Simulation summary

Q: What does HSE06 give for the (101̄0) surface of Au₃CuIn₂Sn₆ in No. 164 (7.6 Å thick)?
A: The work function φ is 4.19 eV.

Task: estimate the r2SCAN result for VPd6CuAu in Cm.
Answer: net magnetic moment μ 0.18 μ_B/atom

Q: What does optB88-vdW give for the (112̄0) surface of TaNb₃C₂N₂ in No. 187 (7.5 Å thick)?
A: The work function φ is 4.26 eV.

Q: What does r²SCAN+D3(BJ)-ATM give for Hg₂Zn₄S₅Se in No. 156?
A: The theoretical widest DOS gap near the Fermi level E_F is 1.095 eV and the theoretical ε(lowest unoccupied) − ε(highest occupied) is 1.095 eV.

Q: What does HISS give for CdCu₁₁As₄S₁₂Se₄ in No. 8?
A: The density of states within about 0.4 eV of the Fermi energy is 0.144 states/eV per atom.

Q: What does PBEsol+D3(BJ) give for Ca2PbO4 in Fmmm?
A: The theoretical VBM–CBM gap is 1.39 eV.
In experiments on Ca2PbO4 (Pbam), the optical gap is 2.94 eV (from a Tauc plot, at an unstated temperature, by diffuse reflectance, on a powder).

Task: estimate the PBEsol result for Ta substituting for V (site 2 of 2) in NbV4B6 in Cmmm (1 in 16).
Answer: density of states within about 0.4 eV of the Fermi energy 0.356 states/eV per atom

Q: What does PBEsol give for a neutral missing oxygen atom (VO) (site 1 of 4) in In₃GeO₆ in No. 36 (40-site supercell)?
A: The density of states within about 0.4 eV of the Fermi energy is 0.076 states/eV per atom.

Q: What does PBEsol give for the (112̄0) surface of VTa₂NbC₄ in No. 166 (6.2 Å thick)?
A: The theoretical VBM–CBM gap is 0.00 eV.

Q: What does r2SCAN give for a neutral niobium antisite on the tantalum site (NbTa) in ordered Ta₀.₂₅Nb₁.₇₅N in No. 156 (48-site supercell)?
A: The density of states within about 0.4 eV of the Fermi energy is 0.422 states/eV per atom.

Q: What does HSE12s give for the (112̄0) surface of NbAuAl in No. 187 (8.7 Å thick)?
A: The density of states within about 0.2 eV of the Fermi energy is 0.365 states/eV per atom.

Q: What does SevenNet-0 (machine-learned potential) give for nitrogen at the oxygen position (NO) (6-fold site) in Cs₂CaCd₂O₄ in No. 12 (1/12 substitution)?
A: The substitution energy E_sub is 4.78 eV.

Task: estimate the r2SCAN result for nickel at the copper position (NiCu) in Ti₂Ta₂Ru₃Cu in No. 160 (1/4 substitution).
Answer: a-axis lattice constant 4.382 angstrom, unit-cell edge length c 21.62 angstrom, average distance from the dopant site to its 8 nearest neighbors 2.672 angstrom and volume change per atom -0.198 %

Q: What does vdW-DF give for a (110) slab of MgPd₂Cu (~11 Å thick, outermost Cu replaced by Mn)?
A: The net magnetic moment μ is 0.45 μ_B/atom.

Q: What does HSE06 give for AuAgSb in No. 216 (remark: doubtful: it includes the strain energy of another functional's geometry)?
A: The ΔH_f is -0.03 eV per atom.

Q: What does r²SCAN+SOC give for Br substituting for Te in Cu2CdGeSe2Te2 in Fmm2 (1 in 8) (remark: doubtful: it includes the strain energy of another functional's geometry)?
A: The substitution energy E_sub is -0.06 eV.

Task: estimate the optB88-vdW result for the (100) surface of BaLaNO in Pca21 (7.4 Å film) (remark: doubtful: it includes the strain energy of another functional's geometry).
Answer: surface formation energy 0.86 J m⁻²

Q: What does HSE06 give for gallium at the rhodium position (GaRh) in Sr₃RhN₃ in No. 176 (1/4 substitution)?
A: The substitution energy E_sub is -0.95 eV.

Task: estimate the r2SCAN result for the (101̄1) surface of Au₅In₂Sb₂ in No. 164 (13.7 Å thick).
Answer: surface formation energy 0.47 J m⁻²

Q: What does r2SCAN give for the (100) surface of Ba₂CdP₂ in No. 36 (6.7 Å thick)?
A: The surface formation energy is 0.86 J m⁻².

Task: estimate the PBEsol result for the (112̄0) surface of PbSb2O6-type manganese antimonate (5.2 Å thick).
Answer: net magnetic moment μ 0.11 μ_B/atom

Q: What does PBEsol give for a neutral niobium antisite on the molybdenum site (NbMo) (site 1 of 6) in TiNbMo₁₄ in No. 65 (32-site supercell)?
A: The density of states within about 0.4 eV of the Fermi energy is 0.555 states/eV per atom.

Task: estimate the HSE06 result for Rb₂HgO₂ in No. 139.
Answer: a-axis lattice constant 4.181 angstrom, unit-cell edge length c 14.29 angstrom, density 5.366 g/cm³, mean nearest-neighbor separation 2.290 angstrom and shortest interatomic distance 1.958 angstrom
Measurements on it find a = 4.13, c = 14.19 Å (diffraction).

Task: estimate the r2SCAN result for the (010) surface of TiNb₂Mo₃ in No. 38 (6.8 Å thick).
Answer: mean nearest-neighbor separation 2.700 angstrom, z_max − z_min of the slab's atomic positions 4.645 angstrom and shortest interatomic distance 2.663 angstrom

Task: estimate the WC result for the (100) surface of Cu₂InAlTe₄ in No. 121 (9.1 Å thick) (remark: doubtful: it includes the strain energy of another functional's geometry).
Answer: surface formation energy 0.61 J m⁻²

Q: What does r2SCAN give for the (010) surface of LaYPt2 in Amm2 (5.7 Å film)?
A: The mean nearest-neighbor separation is 2.842 angstrom, the z_max − z_min of the slab's atomic positions is 3.763 angstrom and the shortest interatomic distance is 2.751 angstrom.

Task: estimate the r²SCAN+D3(BJ) result for nitrogen at the sulfur position (NS) in 1T-niobium disulfide in No. 164 (1/18 substitution).
Answer: substitution energy E_sub 0.86 eV

Q: What does SevenNet-0 (machine-learned potential) give for Ti3Pt5 in P4/mmm?
A: The ΔH_f is -0.94 eV per atom.

Task: estimate the PET-MAD-S 1.6 (machine-learned potential) result for MgAu₂Al in No. 139 (remark: doubtful: the cell and its end members may not have kept one structure).
Answer: ΔH_mix relative to Mg₃Al (I4/mmm) and Au₃Al (I4/mmm) -352.5 meV per atom

Q: What does SOGGA11 give for germanium at the palladium position (GePd) in CsCl-type PdAl (1/16 substitution)?
A: The density of states within about 0.4 eV of the Fermi energy is 0.310 states/eV per atom.

Task: estimate the r²SCAN+D3(BJ)-ATM result for the (112̄0) surface of CsPdO₆I in No. 149 (10.3 Å thick).
Answer: theoretical minimum direct energy gap 0.620 eV

Task: estimate the HISS result for the (001) surface of B19 MoRh in No. 51 (14.3 Å thick).
Answer: density of states within about 0.2 eV of the Fermi energy 0.635 states/eV per atom